orthorhombic SnCd2O4 by PET-MAD-S 1.6+D3(BJ) (machine-learned potential) → mean atomic volume 12.6 Å³ per atom [measured: volume 12.51 Å³/atom (diffraction)]
zinc-blende GaN [F-43m], -2% biaxial strain in the (110) plane by PET-MAD-S 1.6 (machine-learned potential) → mean atomic volume 11.0 Å³ per atom [measured: unstrained GaN (P63mc): volume 11.52 Å³/atom (diffraction)]